First-principles data

[DFT-r2SCAN] W₂Co₃Ni₃(101̄0) in R32, rhombohedral, 5.8 Å thick film: net moment = 0.64 μB/atom
[TM] TiVMoCo in F-43m, neutral Co-on-Mo antisite, 32-atom cell, from the pure elements (remark: doubtful: it includes the strain energy of another functional's geometry): defect formation energy = -0.09 eV
[DFT (LDA)] Sc₂Zr₂Fe₂Si₃Ge in Cm, monoclinic: density of states within about 0.4 eV of the Fermi level = 0.719 states/eV per atom
[DFT-PBEsol] Ca3Ga2Ge2 in Immm: density of states within about 0.2 eV of the Fermi level = 0.262 states/eV per atom, shear modulus (Hill average) = 37.85 GPa, Young's modulus (Hill average) = 91.34 GPa, Poisson's ratio (Hill average) = 0.207, longitudinal speed of sound in a polycrystal = 4.994 km/s, transverse speed of sound in a polycrystal = 3.037 km/s
[DFT-r2SCAN] Sc₃IrO in Cmcm, orthorhombic, Ir_Sc[0] (15-fold site), 30 atoms/cell: density of states within about 0.4 eV of the Fermi level = 0.665 states/eV per atom
[DFT-r2SCAN] Mg3La2Zn3 in R3m, (11-20) surface, 7.5 Å film: work function = 3.44 eV
[r²SCAN+D3(BJ)-ATM] Mg₃VRh₄ in P4/mmm, tetragonal, v_V[0], 32 atoms/cell: density of states within about 0.4 eV of the Fermi level = 0.520 states/eV per atom, net spin moment of the cell = 0.000 μB, largest spin moment on one atom = 0.000 μB
[DFT-r2SCAN] Ge₅Si in P1̄, triclinic, Al_Ge (site 5 of 5), site fraction 1/20: substitution energy = 0.40 eV
[r²SCAN+D3(BJ)] NbTeBr₃ in P2/c, monoclinic, V_Nb[0], 40 atoms/cell: net spin moment of the cell = 1 μB, largest spin moment on one atom = 0.365 μB
[DFT-PBEsol] La5AgSn2 in I4/mmm: density of states within about 0.4 eV of the Fermi level = 1.067 states/eV per atom
[DFT (LDA)] Zr3SSe4Te in P3m1, I substituting for S, 1 in 4 (remark: doubtful: it includes the strain energy of another functional's geometry): substitution energy = 0.62 eV
[DFT-PBEsol] NiTeO₄ in P2₁/c, monoclinic, N_O (next to 2 Ni and 1 Te), site fraction 1/24: net spin moment of the cell = 1 μB, largest spin moment on one atom = 1.440 μB
[DFT-r2SCAN] MnReIr8 in P4/m: density of states within about 0.4 eV of the Fermi level = 0.787 states/eV per atom, spin polarisation near the Fermi level = 1.41 %, shear modulus (Hill average) = 200.2 GPa, Young's modulus (Hill average) = 499.2 GPa, largest spin moment on one atom = 3.677 μB, energy of mixing from MnIr4 and ReIr4 in the I4/m structure = -0.580 meV/atom
[optB88-vdW] ordered Hf₀.₅Ti₀.₅N(112̄0) in R3̄m, rhombohedral, 6.2 Å thick film: work function = 3.51 eV
[HISS] Zr₄AlAs in P4/mcc, tetragonal: density of states within about 0.4 eV of the Fermi level = 0.471 states/eV per atom
[DFT-r2SCAN] TiNb5Mo4Co2 in I4mm: volume = 15.7 Å³/atom
[SCAN+rVV10] ZrRuI₆ in P31m, trigonal, Y_Zr, site fraction 1/6: calculated widest gap near the Fermi level = 1.446 eV, calculated gap between filled and empty levels = 0.000 eV
[r²SCAN+D3(BJ)] Ga₈Te₅Se₂S in Pm, monoclinic: mean electron mass = 0.28 m_e
[DFT-PBEsol] NiAsS in Pca21: density of states within about 0.4 eV of the Fermi level = 0.534 states/eV per atom
[MS0] InGaS₃ in P6₁, hexagonal, Ru_Ga, site fraction 1/6 (remark: doubtful): calculated widest gap near the Fermi level = 0.553 eV; vs observed: undoped InGaS3 (P61): band gap 2.73 eV (imaging spectroscopic ellipsometry)
[DFT-r2SCAN] In₄GaTe₃Se₂(010) in R3m, rhombohedral, 4.2 Å thick film: work function = 4.65 eV
[DFT-r2SCAN] Pt₃Cu₇(010) in C2/m, monoclinic, 3.7 Å thick film: density of states within about 0.2 eV of the Fermi level = 0.413 states/eV per atom
[DFT-HSE06] CuO in P4₂/mmc, tetragonal, P_O, 25% P-doped: density of states within about 0.4 eV of the Fermi level = 0.215 states/eV per atom
[DFT (LDA)] Ga₃AlAs₂Sb₂ in Pm, monoclinic, As_Sb[0] (next to 4 Ga), 32 atoms per supercell, pure elements as reference (remark: doubtful: it includes the strain energy of another functional's geometry): defect formation energy = -0.28 eV
[DFT-PBEsol] LuCuAs₂ in P4/nmm, tetragonal, Co_Cu, site fraction 1/8: substitution energy = 0.48 eV
[DFT (LDA)] α-NaAlH₄, V_H[0], 60 atoms per supercell, pure elements as reference (remark: doubtful: it includes the strain energy of another functional's geometry): defect formation energy = 1.57 eV
[PET-MAD-S 1.6 (machine-learned potential)] kesterite-type Cu₂ZnGeTe₄, S_Te, site fraction 1/16: substitution energy = -0.38 eV
[HISS+SOC] PbAt₂ in P6₃mc, hexagonal, two-dimensional crystal, layer count 1: calculated band gap = 1.47 eV
[PBEsol+DMFT] ScMnFe₄ in F4̄3m, cubic, Os_Fe, site fraction 1/16: largest lasting moment of a d shell in the paramagnet = 3.689 μB, largest instantaneous moment of a d shell = 3.820 μB
[BEEF-vdW] HfNiGe in P63mc, (10-10) surface, 10.5 Å film: density of states within about 0.2 eV of the Fermi level = 0.636 states/eV per atom
[DFT (LDA)] PaRu2In in I4/mmm, Sn substituting for In, under -0.8% of biaxial strain in the (001) plane, 25% Sn (remark: doubtful: the average over energy may be far from the value at the Fermi level itself, and can even change the other way): density of states within about 0.4 eV of the Fermi level = 1.092 states/eV per atom
[DFT-HSE06] PdAuAgIn in I4̄m2, tetragonal: density of states within about 0.2 eV of the Fermi level = 0.301 states/eV per atom, mean Fermi velocity = 12.02 10⁵ m/s